Calculated properties

C34H16 (P21/c, monoclinic) (-2.25% biaxial strain parallel to (001)) was studied in HSE06+D3, where its lattice parameter along the a axis equals 11.26 angstrom, its b-axis lattice constant equals 5.057 angstrom, its cell length c equals 16.16 angstrom, its calculated density equals 1.532 g/cc, its mean nearest-neighbor separation equals 1.197 angstrom and its shortest C–neighbor distance in the first coordination shell equals 1.080 angstrom.
Ta3ZnN (Cmcm, orthorhombic) (2 GPa) was studied in DFT (r2SCAN), where its lattice parameter along the a axis equals 3.159 angstrom, its b-axis lattice constant equals 10.72 angstrom, its cell length c equals 8.286 angstrom, its calculated density equals 14.72 g/cc, its mean nearest-neighbor separation equals 2.253 angstrom and its shortest Zn–neighbor distance in the first coordination shell equals 2.618 angstrom.
Within DFT (PBEsol), Ba6Re2N6O (R-3, rhombohedral) is found to have a lattice parameter along the a axis of 8.050 angstrom, a cell length c of 17.09 angstrom, a calculated density of 6.732 g/cc and a mean nearest-neighbor separation of 2.220 angstrom.
Within DFT (r2SCAN), TaTi2O6 (P-31m, trigonal) (P-31m chemical order, 67% hetero-pairs) is found to have a lattice parameter along the a axis of 4.990 angstrom, a cell length c of 4.462 angstrom, a calculated density of 6.431 g/cc and a mean nearest-neighbor separation of 1.994 angstrom.
C26H8F4N4S2 (P21/c) (at 0.5 GPa) was studied in HSE06+D3, where its lattice parameter along the a axis equals 7.832 angstrom, its b-axis lattice constant equals 6.979 angstrom, its cell length c equals 18.69 angstrom, its calculated density equals 1.700 g/cc, its mean nearest-neighbor separation equals 1.238 angstrom and its shortest N–neighbor distance in the first coordination shell equals 1.155 angstrom. Measurements on C26H8F4N4S2 (P21/c) find a = 7.961, b = 7.08, c = 19.113 Å (single crystal, 294 K, single-crystal X-ray diffraction, on the paper's own axes).
Within DFT (r2SCAN), ordered In0.5Ga0.25Al0.25Sb0.5As0.5 (Cm, monoclinic) (-1.6% uniaxial deformation along [001]) is found to have a lattice parameter along the a axis of 14.42 angstrom, a b-axis lattice constant of 4.352 angstrom, a cell length c of 7.372 angstrom, a calculated density of 5.253 g/cc, a mean nearest-neighbor separation of 2.557 angstrom and a shortest Al–neighbor distance in the first coordination shell of 2.451 angstrom.
Within DFT (r2SCAN), Ta4Mo3 (I4/mmm, tetragonal) is found to have a lattice parameter along the a axis of 3.230 angstrom, a cell length c of 22.66 angstrom, a calculated density of 14.21 g/cc and a mean nearest-neighbor separation of 2.774 angstrom.
RuCoNi (P3m1, trigonal) was studied in DFT (PBEsol), where its lattice parameter along the a axis equals 2.587 angstrom, its cell length c equals 12.04 angstrom, its calculated density equals 10.41 g/cc and its mean nearest-neighbor separation equals 2.475 angstrom.
Ba3NiO4 (R-3c) was studied in DFT (r2SCAN), where its lattice parameter along the a axis equals 7.825 angstrom, its cell length c equals 16.67 angstrom, its calculated density equals 6.027 g/cc and its mean nearest-neighbor separation equals 2.276 angstrom.
ordered Sn0.5Ge0.5Se (Pmn21, orthorhombic) (+1% uniaxial deformation along [100]) was studied in r2SCAN+rVV10, where its lattice parameter along the a axis equals 4.003 angstrom, its b-axis lattice constant equals 11.24 angstrom, its cell length c equals 4.534 angstrom, its calculated density equals 5.688 g/cc, its mean nearest-neighbor separation equals 2.654 angstrom and its shortest Sn–neighbor distance in the first coordination shell equals 2.758 angstrom.
ordered Cs0.5K0.5ZnSb0.75P0.25 (Cm, monoclinic) (+1.6% uniaxial deformation along [001]) was studied in hybrid DFT (HSE06), where its lattice parameter along the a axis equals 23.94 angstrom, its b-axis lattice constant equals 4.442 angstrom, its cell length c equals 7.855 angstrom, its calculated density equals 4.220 g/cc, its mean nearest-neighbor separation equals 2.943 angstrom and its shortest Cs–neighbor distance in the first coordination shell equals 3.851 angstrom.
Cd5HgO6 (C2/m) was studied in DFT (r2SCAN), where its lattice parameter along the a axis equals 5.828 angstrom, its b-axis lattice constant equals 10.07 angstrom, its cell length c equals 5.826 angstrom, its calculated density equals 8.861 g/cc, its mean nearest-neighbor separation equals 2.340 angstrom and its angle between the a and c axes of the conventional cell equals 109.7 degrees.